Q: What does optB86b-vdW+U give for UO₂Br [Cmcm]?
A: The atomic volume is 21.3 Å^3/atom.
When it is measured, the volume is 20.63 Å³/atom (diffraction).

Q: What does SOGGA11 give for RhAuMnHf [F4̄3m]?
A: The calculated band gap is 0.00 eV.

Q: What does r²SCAN give for NiAgCu5 [R3m] (+2% biaxial strain in the (0001) plane)?
A: The electronic density of states near the Fermi level (within about 0.2 eV) is 0.428 states/eV per atom, the strain energy Es is 8.211 meV atom⁻¹ and the average in-plane stress (tensile positive) is 5.083 GPa.

Q: What does DFT-LDA give for BiTi₂Nb₂Sb [I4mm]?
A: The electronic density of states near the Fermi level (within about 0.2 eV) is 0.779 states/eV per atom.

Task: estimate the GGA-PBEsol result for PdSrPO₆ [P312] (remark: doubtful: the average over energy may be far from the value at the Fermi level itself, and can even change the other way).
Answer: electronic density of states near the Fermi level (within about 0.2 eV) 0.602 states/eV per atom

Q: What does GGA-PBEsol give for IrS2 [Pa-3]?
A: The VRH Poisson's ratio is 0.282, the aggregate compressional wave velocity VP is 5.823 km s⁻¹, the polycrystalline shear wave velocity is 3.207 km s⁻¹ and the Debye temperature from elastic wave velocities is 429.6 K.

Task: estimate the GGA-PBEsol result for TiZrCr₂N₄ [C2/m] (parallel magnetic moments).
Answer: atomic volume 9.5 Å^3/atom

Q: What does r²SCAN give for BaAl2O4 [P6322] (-2.4% biaxial strain in the (0001) plane) (remark: doubtful)?
A: The harmonic mean of the directional hole effective masses is 1.923 m_0.

Q: What does HSE give for PbHgLa [P6₃mc]?
A: The calculated band gap is 0.00 eV.

Q: What does r2SCAN+D3(BJ) give for 1T-HfSe2 [P-3m1] (+4.5% uniaxial strain along [1-100], other dimensions held) (remark: doubtful: two programs disagree under rev-vdW-DF2)?
A: The strain energy Es is 18.64 meV atom⁻¹.

Q: What does GGA-PBEsol give for CuMg₃O₄ [Cmmm] (remark: without LO-TO splitting)?
A: The highest phonon wavenumber at q = 0 (without LO–TO splitting) is 549 cm-1.

Q: What does HSE give for SnGaPt₂Mg₄ [P6̄m2] (uniaxial strain ∥ [11̄00]: +1%)?
A: The electronic density of states near the Fermi level (within about 0.2 eV) is 0.145 states/eV per atom.

Task: estimate the PET-OMat-S (machine-learned potential) result for AlAgPtCu [F4̄3m].
Answer: atomic volume 15.0 Å^3/atom

Task: estimate the HSE06+D3(BJ) result for 3R-NbS2 [R3m].
Answer: electronic density of states near the Fermi level (within about 0.2 eV) 0.662 states/eV per atom and mean Fermi velocity ⟨vF⟩ 3.166 10⁵ m/s

Task: estimate the MACE-MPA-0 (machine-learned potential) result for Mn2Fe3Ga3 [Pmmm] (remark: without LO-TO splitting).
Answer: highest phonon wavenumber at q = 0 (without LO–TO splitting) 221 cm-1

Q: What does HSE give for Ga₃InBP₅ [R3m] ((112̄0) plane strained biaxially by -1.5%)?
A: The calculated band gap is 0.89 eV.